## KMoF4 (Cmcm)
r2SCAN meta-GGA results
net moment: 0.0 μB/atom

## Ca7Zr3Sb2O18 (P21/c)
HSE06 hybrid DFT results
calculated band gap: 5.6 eV

## CaV3O7 (Pnma)
r2SCAN+U results
energy of formation: -2.7 eV/atom

## wurtzite GaP
r2SCANh results
volume: 20 Å³/atom
measured: GaP (F-43m): volume = 20.24 Å³/atom (diffraction)

## AlSiO2(PO4) (P1)
r2SCAN meta-GGA results
energy of formation: -2.9 eV/atom

## Cs2GdYCl6 (Fm-3m)
r2SCAN meta-GGA results
largest atomic moment: 7.29 μB
magnetisation: 0.00 T
size of the spin polarisation at Fermi level: 0.0 %
lead of parallel spins over the best other order: -26 meV per magnetic atom

## Ba3Ca2Cl9 (I-4m2)
r2SCAN+rVV10 results
net moment: 0.1 μB/atom

## BaNiCuGe2 (I-4m2)
r2SCAN meta-GGA results
calculated band gap: 0.0 eV

## MgAlO(OH)3 (Pm)
r2SCAN+rVV10 results
energy of formation: -2.1 eV/atom

## LiEu2NiN2 (Pmmm)
r2SCAN meta-GGA results
density: 6.85 g/cm³
energy above competing phases: 3 meV/atom
cohesive energy: 4.18 eV/atom
states at Fermi level: 0.65 per eV per atom

## Sm7Hg6Si2 (Cmmm)
the free ion's multiplets results
free f ion's effective moment at 300 K: 1.6 μB

## Mn2CoNiGe2 (P-6m2)
r2SCAN meta-GGA results
density: 8.05 g/cm³
energy above competing phases: 34 meV/atom
cohesive energy: 4.18 eV/atom
states at Fermi level: 0.45 per eV per atom